Formula, Symmetry, Case, Functional, Remark, Result, experiment
α-MoB2, P6/mmm, "Y substituting for Mo, 1 in 8", GGA-PBEsol, -, density of states within about 0.4 eV of the Fermi level 0.432 states/eV per atom, -
Cu4Zn3, R-3, "gallium-on-zinc substitution, on 1 of 12 sublattice sites", GGA-PBEsol, -, density of states within about 0.4 eV of the Fermi level 0.265 states/eV per atom, -
CuTiGe, I4/mmm, "Bi substituting for Ge, 1 in 18", SG4, -, density of states within about 0.4 eV of the Fermi level 0.428 states/eV per atom, -
Mg2VO4, Fd-3m, "iridium-on-magnesium substitution, on 1 of 8 sublattice sites", LDA, -, density of states within about 0.4 eV of the Fermi level 0.365 states/eV per atom; spin polarisation near the Fermi level 83.77 %; net spin moment of the cell 5.005 μB; largest spin moment on one atom 1.119 μB, -
FeCoP4, P2/m, "neutral phosphorus vacancy (next to 1 Co, 2 Fe and 1 P), 24-atom supercell", GGA-PBEsol, -, density of states within about 0.4 eV of the Fermi level 0.349 states/eV per atom; spin polarisation near the Fermi level -1.43 %; net spin moment of the cell 0.738 μB; largest spin moment on one atom 0.340 μB, -
Ge3Si, R-3, "neutral silicon vacancy, 64-atom supercell", LDA, -, density of states within about 0.4 eV of the Fermi level 0.172 states/eV per atom, -
LiPtIn2, Fm-3m, "neutral platinum vacancy, 32-atom supercell", LDA, -, density of states within about 0.4 eV of the Fermi level 0.260 states/eV per atom, -
WAl5, P6322, "yttrium-on-tungsten substitution, on 1 of 8 sublattice sites", GGA-PBEsol, -, density of states within about 0.4 eV of the Fermi level 0.273 states/eV per atom, -
CaFe2Ni3, P6/mmm, -, BEEF-vdW, -, density of states within about 0.4 eV of the Fermi level 0.813 states/eV per atom; spin polarisation near the Fermi level -63.96 %; largest spin moment on one atom 2.746 μB, -
CaScZn4, F-43m, "mercury-on-zinc substitution, on 1 of 16 sublattice sites", GGA-PBEsol, -, density of states within about 0.4 eV of the Fermi level 0.567 states/eV per atom, -
MgAg2Zn, Fm-3m, "lithium-on-magnesium substitution, on 1 of 8 sublattice sites", PBEsol+SOC, -, density of states within about 0.4 eV of the Fermi level 0.276 states/eV per atom, -
RuCo3Si4, P4/mmm, "neutral silicon vacancy, 32-atom supercell", r²SCAN, -, density of states within about 0.4 eV of the Fermi level 0.325 states/eV per atom; spin polarisation near the Fermi level 21.10 %; net spin moment of the cell 8.13 μB; largest spin moment on one atom 0.895 μB, -
Ta4Ir, I4/m, "copper-on-iridium substitution, on 1 of 5 sublattice sites", GGA-PBEsol, -, density of states within about 0.4 eV of the Fermi level 0.715 states/eV per atom, -
Ni5InTe, P4/mmm, "iodine-on-tellurium substitution, on 1 of 4 sublattice sites", LDA, -, density of states within about 0.4 eV of the Fermi level 0.718 states/eV per atom, -
CrPd3Cu3, P63/m, -, GGA-PBEsol, not the ground state, density of states within about 0.4 eV of the Fermi level 0.828 states/eV per atom; spin polarisation near the Fermi level 48.07 %; shear modulus (Hill average) 54.99 GPa; Young's modulus (Hill average) 149.1 GPa; elastic constant C11 267.4 GPa; elastic constant C12 150.5 GPa, -
Ir3Si, I4/mcm, -, r²SCAN, -, density of states within about 0.4 eV of the Fermi level 0.547 states/eV per atom, -
CaPt4P2, P42/mnm, "neutral Ca-on-Pt antisite, 28-atom cell", LAK, -, density of states within about 0.4 eV of the Fermi level 0.398 states/eV per atom, -
Mn3Fe2Pd2Ni3, P4mm, "gold-on-palladium substitution (next to 8 Fe and 4 Pd), 25% Au doping", GGA-PBEsol, -, density of states within about 0.4 eV of the Fermi level 0.848 states/eV per atom; spin polarisation near the Fermi level -38.55 %; net spin moment of the cell 38.38 μB; largest spin moment on one atom 3.555 μB, -
Ni2Cu4Al9, P-3m1, "cadmium-on-copper substitution (next to 8 Al and 3 Ni), on 1 of 12 sublattice sites", HSE, -, density of states within about 0.4 eV of the Fermi level 0.190 states/eV per atom, -
SrIrIn4, Pmma, "lead-on-indium substitution (next to 2 Ir), on 1 of 16 sublattice sites", r2SCAN+rVV10, -, density of states within about 0.4 eV of the Fermi level 0.228 states/eV per atom, -
In7As5Sb2, Immm, -, vdW-DF2, -, density of states within about 0.4 eV of the Fermi level 0.543 states/eV per atom, -
La3Ir7Rh2, R-3m, -, r²SCAN, -, density of states within about 0.4 eV of the Fermi level 0.828 states/eV per atom, -
HfMn6Sn6, P6/mmm, -, r²SCAN, -, density of states within about 0.4 eV of the Fermi level 0.679 states/eV per atom; spin polarisation near the Fermi level -39.78 %; largest spin moment on one atom 3.670 μB, "ordered moment 2.18 μB (for Mn, at 2 K, by neutron diffraction)"
MgV2O4, I41/amd, "bismuth-on-magnesium substitution, on 1 of 4 sublattice sites", r2SCAN+D3(BJ), not the ground state, density of states within about 0.4 eV of the Fermi level 0.372 states/eV per atom; spin polarisation near the Fermi level 99.93 %; net spin moment of the cell 17 μB; largest spin moment on one atom 1.810 μB, -